Simulation summary

## LaNbO$_8$Si$_2$ in I$\bar{4}$m2
PBE0@PBE results
computed smallest valence-to-conduction band gap at the same k-point: 5.111 eV

## CdI2-type hafnium(IV) selenide, isolated sheet, 4 layers thick
PBE0@PBE results
computed smallest valence-to-conduction band gap at the same k-point: 2.995 eV
measured: bulk HfSe2 (1T, P-3m1): smallest direct gap = 2.02 eV (reflectivity)

## F$_2$KNa in R$\bar{3}$m
PBEsol results
computed smallest valence-to-conduction band gap at the same k-point: 6.058 eV

## α-B in R-3m
TPSS results
computed smallest valence-to-conduction band gap at the same k-point: 1.883 eV
measured: B (amorphous): smallest direct gap = 1.38 eV (film, from spectral dependence of imaginary permittivity, optical constants)

## CuPt-ordered AsGa$_2$P(11$\bar{2}$0) slab in R3m, 11.8-Å-thick slab
r²SCAN results
computed smallest valence-to-conduction band gap at the same k-point: 1.750 eV
measured: GaP0.5As0.5 (alloy, F-43m): smallest direct gap = 2.04 eV (polycrystal, 1e+17 carriers per cm³, 300 K, electroreflectance)

## brookite TiO2 in Pbca, (010) surface, 4.6 Å film
HSEsol results
computed smallest valence-to-conduction band gap at the same k-point: 4.913 eV
measured: bulk TiO2 (brookite, Pbca): band gap = 3.0 eV

## AlCu$_2$InO$_4$ in P$\bar{3}$m1
PBE+U+D3(BJ) results
computed smallest valence-to-conduction band gap at the same k-point: 1.715 eV

## MgSiO3, (100) film, about 12 Å thick (on the ordered crystal's own axes), with Se for the outermost O
PBEsol results
computed smallest valence-to-conduction band gap at the same k-point: 0.707 eV

## In4Se3S in Pm, sheet, 1 layer
r2SCAN+D3(BJ) results
computed smallest valence-to-conduction band gap at the same k-point: 2.156 eV

## BeLiP(100) slab in P4/nmm, 7.2-Å-thick slab
PBE+D3(BJ) results
computed smallest valence-to-conduction band gap at the same k-point: 1.926 eV

## AlB$_2$P$_3$(11$\bar{2}$0) slab in P3m1, 6.8-Å-thick slab
RPBE results
computed smallest valence-to-conduction band gap at the same k-point: 0.838 eV

## Mg2Be4P3N in Cm, (010) surface, 5.3 Å film
vdW-DF-cx results
computed smallest valence-to-conduction band gap at the same k-point: 0.740 eV

## Bi$_2$GeTe$_4$ in R$\bar{3}$m, isolated sheet, 2 layers thick
LDA results
computed smallest valence-to-conduction band gap at the same k-point: 0.557 eV
measured: bulk Bi2GeTe4 (R-3m): band gap = 0.2 eV

## GaAlBi2 in P3m1, (11-20) surface, 4.5 Å film
PBEsol results
computed smallest valence-to-conduction band gap at the same k-point: 1.175 eV

## GaInSSe in R3m, isolated sheet, 1L
LDA results
computed smallest valence-to-conduction band gap at the same k-point: 2.040 eV

## vacancy-ordered double perovskite cesium hexabromoplatinate(IV) in Fm$\bar{3}$m, (110)-oriented surface, 7.5-Å-thick slab
PBE0@PBE results
computed smallest valence-to-conduction band gap at the same k-point: 3.465 eV
measured: bulk Cs2PtBr6 (Fm-3m): optical gap = 1.88 eV (powder)